DFT results

| Formula | Symmetry | Case | Method | Remark | Result | measured |
|---|---|---|---|---|---|---|
| Rh(111) with Mo in a quarter of its top layer | - | - | DFT (PBEsol) | the added element's arrangement is assumed | work function 5.25 eV | - |
| WAl5 | P6322 | (10-10) surface, outer planes as cut: Al3W/Al3W/Al4/AlW at depths of 0.0/1.4/2.8/4.2 Å | RPBE//rev-vdW-DF2 | not checked against measurements | work function 4.04 eV | - |
| cubic Cu | Fm-3m, No. 225 | (111) cleavage through a layer of substitutional Sb on Cu sites, antimony sheet concentration 4.52/nm², equivalent to 1 in every 4 primitive planar cells, neutral supercell, split at an interlayer distance of 2.06 Å and then relaxed, Sb on the exposed face | r2SCAN meta-GGA | - | work function (of the face with Sb) 4.53 eV | - |
| TiSi2 | Fddd | (131) surface, outer planes as cut: TiSi2/TiSi2/TiSi2/TiSi2 at depths of 0.0/0.6/2.3/2.9 Å, axes: 4.8 × 8.3 × 8.5 Å | r2SCAN+rVV10//rev-vdW-DF2 | not checked against measurements | work function 4.24 eV | TiSi2 (Fddd): work function 4.1 eV |
| Pt(111)-(2×2)-O (θ = 1/4, fcc sites) | - | - | RPBE on r2SCAN+rVV10 geometries | - | work function 5.56 eV | - |
| cubic W | Im-3m, No. 229 | crystal surface cut parallel to the (7 7 -2) plane, non-reconstructed, misoriented from the (110) plane | r2SCAN+rVV10 on rescaled PBEsol geometries | not checked against measurements | work function 4.66 eV | - |
| Ta/Ru(0001) surface alloy with 0.25 ML Ta in the top layer | - | - | r2SCAN+rVV10 | the added element's arrangement is assumed | work function 5.10 eV | - |
| orthorhombic Ni2 Si1 | Pnma, No. 62 | (011) face, outer planes as cut: Ni2/Si2/Si2/Ni2 at depths of 0.0/0.2/1.1/1.2 Å, axes: 5.0 × 3.7 × 7.0 Å | RPBE//rev-vdW-DF2 | not checked against measurements | work function 4.78 eV | Ni2 Si1 (Pnma): work function 4.94 eV |
| hexagonal Nb1 Si2 | P6422, No. 181 | (10-11) face, outer planes as cut: Si/NbSi/Nb/NbSi at depths of 0.0/0.5/1.1/1.7 Å | rev-vdW-DF2 | not checked against measurements | work function 4.66 eV | Nb1 Si2 (P6222): work function 4.18 eV (298 K) |
| orthorhombic Si1 Ti1 | Pnma, No. 62 | (101) face, outer planes as cut: TiSi/Si/Si/Si at depths of 0.0/0.4/1.2/1.5 Å, axes: 6.5 × 3.6 × 5.0 Å | rev-vdW-DF2 | not checked against measurements | work function 4.51 eV | - |
| trigonal Al3 Ni2 | P-3m1, No. 164 | (10-10) face, outer planes as cut: AlNi/AlNi/Al/AlNi at depths of 0.0/1.2/2.3/3.5 Å, axes: 4.0 × 4.0 × 4.9 Å | r2SCAN+rVV10//rev-vdW-DF2 | not checked against measurements | work function 4.43 eV | - |
| cubic Al1 Ni1 | Pm-3m, No. 221 | (320) face, unreconstructed stepped surface with (110) terraces, edge termination ranked second in stability by PBEsol at midpoint chemical potentials, minimum coordination number 8 (on Ni), Al-deficient by 0.5 atoms per period vs. bulk and terraces | RPBE on rescaled PBEsol geometries | not checked against measurements | work function 4.47 eV | Al1 Ni1 (Pm-3m): work function 4.8 eV (single crystal, (110) face) |
| TiN(111), with a full layer of F in the places of the next N | - | - | r2SCAN on r2SCAN+rVV10 geometries | an idealized termination | work function 4.34 eV | - |
| ZrSi2 | Cmcm | (130) surface, outer planes as cut: Si/Zr/Si/Si at depths of 0.0/0.1/0.3/1.7 Å, axes: 3.7 × 14.8 × 3.7 Å | optB88-vdW//rev-vdW-DF2 | not checked against measurements | work function 3.87 eV | ZrSi2 (Cmcm): work function 3.95 eV |
| cubic Mo | Im-3m, No. 229 | (322) face, non-reconstructed, misoriented from the (211) plane | LDA on rescaled PBEsol geometries | not checked against measurements | work function 4.27 eV | Mo (bcc, Im-3m): work function 4.6 eV |
| Mo1 Si2 | - | crystal surface cut parallel to the (3 2 -3) plane, C11b structure, unreconstructed, vicinal to (110) | RPBE on rescaled PBEsol geometries | not checked against measurements | work function 4.09 eV | - |
| cubic Fe | Im-3m, No. 229 | (110) cleavage through a layer of substitutional Ge on Fe sites, germanium sheet concentration 4.55/nm², equivalent to 1 in every 4 primitive planar cells, neutral supercell, split at an interlayer distance of 1.97 Å and then relaxed, Ge on the exposed face | DFT (PBEsol) | - | work function (of the face with Ge) 4.70 eV | - |
| Sb/Ta(110) surface alloy with 0.25 ML Sb in the top layer | - | - | RPBE | the added element's arrangement is assumed | work function 4.02 eV | - |
| cubic Al | Fm-3m, No. 225 | (775) face, non-reconstructed, misoriented from the (111) plane | LDA on rescaled PBEsol geometries | not checked against measurements | work function 4.22 eV | Al (fcc, Fm-3m): work function 4.2 eV (photoelectric) |
| tetragonal Al3 Ti1 | I4/mmm, No. 139 | (001) face, outer planes as cut: AlTi/Al2/AlTi/Al2 at depths of 0.0/2.2/4.3/6.5 Å, axes: 3.8 × 3.8 × 8.6 Å | RPBE//rev-vdW-DF2 | not checked against measurements | work function 4.15 eV | - |
| Mo5Si3 | I4/mcm | (110) surface, outer planes as cut: Mo2/Mo2Si2/Mo2/Si at depths of 0.0/1.4/2.7/3.6 Å, axes: 9.7 × 9.7 × 4.9 Å | RPBE//rev-vdW-DF2 | not checked against measurements | work function 3.63 eV | - |
| hexagonal Si2 V1 | P6222, No. 180 | (11-22) face, outer planes as cut: VSi2/Si/VSi/VSi2 at depths of 0.0/1.2/1.3/1.6 Å | rev-vdW-DF2 | not checked against measurements | work function 4.62 eV | Si2 V1 (P6222): work function 3.2 eV (298 K) |
| cubic Al1 Mo3 | Pm-3n, No. 223 | (210) face, outer planes as cut: Mo/AlMo4/Mo/Al at depths of 0.0/0.6/1.1/1.7 Å | optB88-vdW//rev-vdW-DF2 | not checked against measurements | work function 4.61 eV | - |
| θ-TaN(0001), with a full layer of NH in the places of the next N | - | - | r2SCAN+rVV10 | an idealized termination | work function 2.88 eV | - |
| cubic Al1 Ru1 | Pm-3m, No. 221 | crystal surface cut parallel to the (6 5 -1) plane, non-reconstructed, misoriented from the (110) plane | RPBE on rescaled PBEsol geometries | not checked against measurements | work function 4.54 eV | - |
| tetragonal Al2 Cu1 | I4/mcm, No. 140 | (101) face, outer planes as cut: Al/Cu/Al/Al at depths of 0.0/0.3/0.7/1.9 Å, axes: 6.0 × 6.0 × 4.9 Å | RPBE//rev-vdW-DF2 | not checked against measurements | work function 4.43 eV | - |
| hexagonal Ti | P63/mmc, No. 194 | (01-14) face, non-reconstructed, misoriented from the (0001) plane | r2SCAN+rVV10 on rescaled PBEsol geometries | not checked against measurements | work function 3.78 eV | Ti (hcp, P63/mmc): work function 4.33 eV |
| CoSi | P213 | (310) surface, outer planes as cut: Co/Si/Si/Co at depths of 0.0/0.1/0.3/0.5 Å | r2SCAN+rVV10//rev-vdW-DF2 | not checked against measurements | work function 4.74 eV | CoSi (P213): work function 4.87 eV (polycrystal) |
| Si2 W1 | - | crystal surface cut parallel to the (4 3 -3) plane, C11b structure, unreconstructed, vicinal to (110) | r2SCAN+rVV10 on rescaled PBEsol geometries | not checked against measurements | work function 4.31 eV | - |
| bare Re(0001) | - | - | r2SCAN+rVV10 | - | work function 5.11 eV | - |
| ZrAl3 | I4/mmm | (101) surface, outer planes as cut: Al/Zr/Al/Zr at depths of 0.0/0.5/1.0/1.4 Å, axes: 4.0 × 4.0 × 17.3 Å | optB88-vdW//rev-vdW-DF2 | not checked against measurements | work function 4.31 eV | ZrAl3 (phase not stated): work function 3.31 eV (1400 K, approximate) |
| bare CoSi2(111), ending in a Si-Co-Si trilayer | - | - | rev-vdW-DF2 | - | work function 5.28 eV | - |